Bi3AlS6 [R3m, rhombohedral] by DFT (LDA) → electron band mass 0.21 m_0
BaBiFSr [P4/nmm, No. 129] by DFT-r2SCAN (remark: without LO-TO splitting) → highest Γ-point phonon frequency 203 cm^-1
LaMg$_4$Sr [F$\bar{4}$3m, No. 216] by DFT-HSE06 → D(E) averaged from about 0.2 eV below to about 0.2 eV above E$_F$ 0.535 states/eV per atom
AlCuV$_2$ [I4/mmm, No. 139] by PET-OMAD-S (machine-learned potential) → enthalpy of formation -0.1 eV per atom
magnesium cyanamide [R$\bar{3}$m, No. 166], -3% uniaxial strain along [11-20] by DFT-r2SCAN → strain energy E$_s$ 4.704 meV atom⁻¹, uniaxial stress σ (positive in tension) -4.484 GPa
C$_2$SiTi [R3m, No. 160], +0.5% uniaxial strain along [0001] by rSCAN → calculated band-gap energy 1.5 eV
Mg$_2$SSe$_4$Zn$_3$ [R3m, No. 160] by DFT-r2SCAN (remark: doubtful) → κ$_L$ along the c axis at 300 K 7.809 W/(m K)
PdPt$_5$Ta$_4$ [Amm2, No. 38] by DFT (LDA) → D(E) averaged from about 0.4 eV below to about 0.4 eV above E$_F$ 0.616 states/eV per atom
Zr2AlC [P63/mmc], on the lattice of Nb2AlC by DFT-PBEsol (remark: without LO-TO splitting) → highest Γ-point phonon frequency 672 cm^-1
Ni2Fe3 [Immm] by PBEsol+SOC → D(E) averaged from about 0.2 eV below to about 0.2 eV above E$_F$ 0.887 states/eV per atom, largest on-site spin moment 2.507 μB, largest orbital moment magnitude on any atom 0.050 μB [expt.: Fe0.6Ni0.4 (alloy, Fm-3m): ordered moment = 2.44 μB (polycrystal, for Fe, 298 K, disordered, neutron scattering)]
ordered Sr$_{0.25}$Ca$_{0.75}$S [R$\bar{3}$m, No. 166] by DFT-HSE06 → calculated E$_g$^dir 4.176 eV
MnMoN2 [P63/mmc] by optPBE-vdW (remark: not the ground state) → atomic volume 10 A^3/atom
zinc-blende ZnSe, +3% uniaxial strain along [001], other dimensions held by PET-OMat-S (machine-learned potential) → strain energy E$_s$ 5.285 meV atom⁻¹, uniaxial stress σ (positive in tension) 2.335 GPa
CdMg$_2$O$_6$Zn$_3$ [P1, No. 1] by DFT-PBEsol → bulk modulus K 127 GPa
La6Al2O [Fm-3m] by DFT-PBEsol → softest optical mode frequency at q = 0 (negative if unstable) 17.91 cm^-1
hafnium germanate [I4$_1$/amd, No. 141], on the lattice of HfSiO4 by WC → calculated E$_g$^dir 5.062 eV
pseudobrookite-type magnesium dititanate by DFT-r2SCAN → atomic volume 11 A^3/atom [expt.: volume = 11.37 Å³/atom (diffraction)]
Hg$_5$Mg$_2$Se$_2$Te$_5$ [R3m, No. 160] by SevenNet-0 (machine-learned potential) → atomic volume 34 A^3/atom
Al$_3$Pt$_2$Sc [P6/mmm, No. 191] by DFT (LDA) → enthalpy of formation -0.9 eV per atom
Se$_5$V$_2$ [P2$_1$/m, No. 11] by DFT-r2SCAN → D(E) averaged from about 0.4 eV below to about 0.4 eV above E$_F$ 0.369 states/eV per atom, spin polarisation near the Fermi level 45.56 %, largest on-site spin moment 1.412 μB
BaSrCu2 [P4/mmm] by DFT-PBEsol → D(E) averaged from about 0.2 eV below to about 0.2 eV above E$_F$ 0.781 states/eV per atom, average Fermi velocity 4.412 10⁵ m/s, G$_H$ 16.46 GPa, aggregate Young's modulus Y (VRH) 41.99 GPa, elastic stiffness constant C$_{11}$ 53.32 GPa, elastic stiffness constant C$_{12}$ 19.01 GPa
CuIn$_2$Ir [Pmmm, No. 47] by PET-MAD-S 1.6 (machine-learned potential) → atomic volume 17 A^3/atom
Al$_2$In [R$\bar{3}$m, No. 166] by DFT-PBEsol → ab-plane ρ × λ 12.04 10⁻¹⁶ Ω m², (ρλ)_c 6.653 10⁻¹⁶ Ω m², polycrystalline Poisson's ratio ν (Hill average) 0.404, v$_L$ (polycrystal) 3.947 km/s, transverse elastic wave velocity in the polycrystal 1.582 km/s, Debye characteristic temperature from elastic data 188.6 K
Cs2RbKI4 [#65] by DFT-HSE06 → calculated band-gap energy 4.7 eV
BaCuF$_4$ [P4/mbm, No. 127] by PBE0 → calculated band-gap energy 6.1 eV
Bi$_3$La$_3$Lu$_2$Sb$_3$Y [Cm, No. 8] by DFT-PBEsol → bulk modulus K 59 GPa
ZrNbSn2Sb2 [P4mm] by DFT-HSE06 → D(E) averaged from about 0.2 eV below to about 0.2 eV above E$_F$ 0.246 states/eV per atom, G$_H$ 70.52 GPa, aggregate Young's modulus Y (VRH) 173.8 GPa, elastic stiffness constant C$_{11}$ 186.4 GPa, elastic stiffness constant C$_{12}$ 85.95 GPa, elastic stiffness constant C$_{13}$ 48.01 GPa
ZrTiPd2Cu2In2 [P-4m2] by DFT-r2SCAN (remark: doubtful: the k-mesh, or the interpolation on it, may be too coarse) → unit-cell parameter a 4.509 Å, lattice constant c 6.460 Å
BaO$_6$SW [P3, No. 143] by DFT-PBEsol → Debye characteristic temperature from elastic data 192.3 K
Ag$_2$GaInSe$_2$Te$_2$ [C2, No. 5], +3% biaxial strain in the (001) plane, other dimensions held by DD-PBE0 → calculated band-gap energy 0.7 eV
TaNbCN [Pmma] by DFT-HSE06 (remark: doubtful: it includes the strain energy of another functional's geometry) → enthalpy of formation -0.9 eV per atom
HfMoS$_4$ [Pm, No. 6] by r²SCAN+D3(BJ) → softest optical mode frequency at q = 0 (negative if unstable) 99.22 cm^-1